Calculated properties

AgB3O5 [Pna2_1], temperature: 300 by DFT-HSE06 -> lattice thermal conductivity along c at 300 K by the Boltzmann equation in HSE06 1.14 W/(m K)
ThBiLa3O4Te [P4/nmm], temperature: 300 by DFT-HSE06 -> lattice thermal conductivity along c at 300 K by the Boltzmann equation in HSE06 1.88 W/(m K)
Hf2InKN4 [R-3m], temperature: 300 by DFT-HSE06 -> lattice thermal conductivity along c at 300 K by the Boltzmann equation in HSE06 3.87 W/(m K)
LiGaO2 [I-42d], temperature: 300 by DFT-HSE06 -> lattice thermal conductivity along c at 300 K by the Boltzmann equation in HSE06 29.88 W/(m K); vs experimental value: LiGaO2 (Pna21): thermal conductivity = 17 W/(m K) (single crystal, 295 K, 3-omega)
ZrHf2O3 [P-62m], temperature: 300 by DFT-HSE06 -> lattice thermal conductivity along c at 300 K by the Boltzmann equation in HSE06 31.01 W/(m K)
Be2MgS3 [Cmc2_1], temperature: 300 by DFT-HSE06 -> lattice thermal conductivity along c at 300 K by the Boltzmann equation in HSE06 26.38 W/(m K)
Ga2La2PbSrO8 [P2_1], temperature: 300 by DFT-HSE06 -> lattice thermal conductivity along c at 300 K by the Boltzmann equation in HSE06 1.15 W/(m K)
ZnGeAs2 [P-4m2], temperature: 300 by DFT-HSE06 -> lattice thermal conductivity along c at 300 K by the Boltzmann equation in HSE06 20.62 W/(m K); vs experimental value: ZnGeAs2 (I-42d): thermal conductivity = 0.11 W/(cm K) (300 K)
ZnS [P4_2/mnm], temperature: 300 by DFT-HSE06 -> lattice thermal conductivity along c at 300 K by the Boltzmann equation in HSE06 22.29 W/(m K); vs experimental value: ZnS (phase not stated): thermal conductivity = 27 W/(m K) (polycrystal, CVD, multispectral grade)
AlSiCN [R3m], temperature: 300, grain: 20 by DFT-HSE06 -> lattice thermal conductivity along c at 300 K by the Boltzmann equation in HSE06 227.42 W/(m K)
TiGeO4 [Cmmm], temperature: 300, grain: 20 by DFT-HSE06 -> lattice thermal conductivity along c at 300 K by the Boltzmann equation in HSE06 27.16 W/(m K)
zinc-blende AlN, temperature: 300 by DFT-HSE06 -> lattice thermal conductivity along c at 300 K by the Boltzmann equation in HSE06 313.58 W/(m K); vs experimental value: AlN (P63mc): thermal conductivity = 285 W/(m K) (300 K)